Computed values

With HSE06, we obtain for α-Co₂P₂O₇ [P2₁/c] a calculated VBM–CBM gap of 4.66 eV.
With r2SCAN, we obtain for HfTaB₂ [Amm2] an average interband ε₂ between 800 and 2500 nm of 13.
With r2SCAN, we obtain for BiFeOTe₂ [P1] a shortest Fe–O bond length of 1.95 Å, a shortest Bi–O bond length of 2.23 Å and a shortest Fe–Te bond length of 2.59 Å.
Calculations on Ba2Pd3ZnGe4 [P-4m2] with r2SCAN yield a calculated VBM–CBM gap of 0.00 eV.
Calculations on KTl2F8 [C2/m] with HSE06 yield a calculated VBM–CBM gap of 3.21 eV.
With r2SCAN, we obtain for ZrTi₄N [C2/c] an electric field gradient Vzz at Zr of 5.14 ×10²¹ V/m², an EFG asymmetry parameter η at the Zr site of 0.24, a Zr quadrupolar coupling magnitude of 21.9 MHz, a max. NQR freq. (Zr) of 6.49 MHz, an electric field gradient Vzz at N of -0.34 ×10²¹ V/m² and an EFG asymmetry parameter η at the N site of 0.49.
With r2SCAN, we obtain for La3Pd2Al4 [C2/m] a formation enthalpy of -0.65 eV per atom.
Calculations on Mn₂HfAl [Fm-3m] with r2SCAN + spin-orbit coupling yield a spin magnetization of 1.03 T.
Calculations on Nb₄CoSi [P4/mcc] with r2SCAN yield an elastic shear modulus of 108 GPa, an elastic modulus of 275 GPa, a ν of 0.27, a mass density of 7.97 g cm⁻³, a bulk modulus of elasticity of 200 GPa and a universal elastic anisotropy index of 0.02.
With r2SCAN+rVV10, we obtain for BaGa₂Te₂S₂ [Cccm] a S quadrupolar coupling magnitude of 15.9 MHz and a max. NQR freq. (S) of 8.22 MHz.
Experimentally, Ba4SiAs4 (P-43n) has a volume of 32.73 Å³/atom (diffraction). Calculations on Ba₄SiAs₄ [P-43n] with r2SCAN+rVV10 yield a volume of 32.9 A^3/atom.
With HSE06, we obtain for KAgP2O6 [P21/c] a calculated VBM–CBM gap of 4.78 eV.
With r2SCAN, we obtain for RhZnGe [I4/mmm] a mean Bader charge on rhodium atoms of -0.57 e, a mean Bader charge on zinc atoms of 0.24 e and a mean Bader charge on germanium atoms of 0.34 e.
Calculations on Ag₃FeF₇ [Cmmm] with r2SCAN+U yield a net spin moment of 0.00 μB/atom.
Calculations on Ca3Al2Sb4 [C2/c] with r2SCAN+rVV10 yield a Pugh's ductility index (B/G) of 1.74, a longitudinal sound velocity vL of 4.25 km s⁻¹, a transverse acoustic velocity of 2.43 km s⁻¹, a mean sound velocity vm of 2.70 km s⁻¹, a θ_Debye of 260 K and a minimum lattice thermal conductivity of 0.53 W/(m K).
With r2SCAN+rVV10, we obtain for Ta2NbTe2Se4 [P3m1] a DOS(EF) of 0.44 per eV per atom.